crystal & symmetry & system & theory & remark & calculated min. direct gap [eV] & measured \\
\hline
chalcopyrite AgInSe2 (110) & - & 10.9 Å film & DFT-r2SCAN & - & 1.330 & bulk AgInSe2 (chalcopyrite, I-42d): band gap 1.22 eV (13 K, optical absorption) \\
GeSi5 (100) & Imm2 & 5.8 Å film, hydrogen-capped & DFT-HSE06 & - & 2.224 & - \\
Ca3SSe2 & P-6m2 & - & HSE06@PBE & - & 4.150 & - \\
CaMgC4 (010) & Cm & 7.4 Å film & DFT-PBE & - & 2.822 & - \\
I-Cu2WS4 & - & - & SCAN & - & 1.874 & - \\
tetradymite-type Sb2SeTe2 & R-3m & sheet, 2 layers & HSEsol & - & 0.618 & bulk Sb2SeTe2 (R-3m): band gap 0.34 eV (296 K, optical transmission) \\
ordered Sn0.5Ge0.5O2 & Cmmm & - & HSE06@PBE & - & 2.761 & - \\
InAlO3 (11-20) & R3c & 7.7 Å film & DFT (LDA) & - & 1.841 & - \\
ordered MgS0.5Te0.5 & Cm & - & DFT-HSE06 & - & 2.750 & - \\
Cd2Zn3S3Se2 & R3m & - & revTPSS & - & 1.452 & - \\
HfO2 & P42/nmc & (100) surface, 8.8 Å film & DFT-PBEsol & - & 3.361 & bulk HfO2 (phase not stated): smallest direct gap 5.9 eV \\
PdHfO3 & R-3 & (11-20) surface, 8.2 Å film & DFT-PBE & doubtful: the cells may differ in a second way, such as a distortion that only some of them made, so their differences needn't come from the stated change & 0.597 & - \\
Ga2Al3P2As3 & Imm2 & (100) surface, 4.0 Å film & HSE06@PBE & - & 2.624 & - \\
CaMg2Sb2 & P-3m1 & - & DFT (LDA) & - & 1.310 & - \\
LiNbO3 & - & (0001) surface slab, about 9 Å thick & DFT-PBE & - & 4.077 & - \\
Cd2PI & P3m1 & - & PBE0@PBE & - & 1.522 & - \\